Simulation summary

Compound  Space group  Functional  Compression modulus [GPa]  lab value
Zr6Ag3Al2In  Cmmm  PBEsol  113  -
YAlO2S  P4mm, #99  MACE-MPA-0 (machine-learned potential)  125  -
Au2Cu2SnIn  I4mm  MACE-MPA-0 (machine-learned potential)  80  -
La4N3  I4/mmm, #139  SevenNet-0 (machine-learned potential)  89  -
YCs2BiSeS3  Pm  PET-OMAD-S (machine-learned potential)  39  -
Sn4GeTe5  I4, #79  PBEsol  44  Sn0.8Ge0.2Te (alloy, Fm-3m): bulk modulus 36.89 GPa (diamond-anvil synchrotron X-ray diffraction at room temperature)
In3GaAsSb3  Pm, #6  PBEsol  47  -
Y2TiNiCu2Al3  Amm2, #38  PBEsol  102  -
RhAg2Ga  P4/mmm  PET-MAD-S 1.6 (machine-learned potential)  128  -
Y4SbS3  I4/mmm, #139  PET-MAD-S 1.6 (machine-learned potential)  82  -
LiIrBiAsO6  R3  HSE06  103  -
AlGa3AsSb3  Pmm2  PET-OMAD-S (machine-learned potential)  52  -
WRe2S2Se4  Cm, #8  PET-OMat-S+D3(BJ) (machine-learned potential)  52  -
BaSr5Mg2Ag4  I4/mmm, #139  PET-MAD-S 1.6 (machine-learned potential)  28  -
Al2Se2Te  I41md  PBEsol  24  -
K6O2S  P-31m, #162  SevenNet-l3i5 (machine-learned potential)  24  -
Ti3Fe3Ir3In2Ga  Imm2, #44  PBEsol  219  -
ZnInGaTe2Se2  C2, #5  MACE-MPA-0 (machine-learned potential)  32  -
MgScSe2  P4/mmm  PBEsol  74  -
LaZrPd2  P4/mmm, #123  MACE-MPA-0 (machine-learned potential)  75  -
CaNbP2  R-3m, #166  PET-OMAD-S (machine-learned potential)  98  -
NaLi3Sr2Se4  Cm, #8  PBEsol  37  -
Ag2PbCl4  C2/m  WC  28  -
Ga4P2AsSb  I-4, #82  PET-OMAD-S (machine-learned potential)  66  -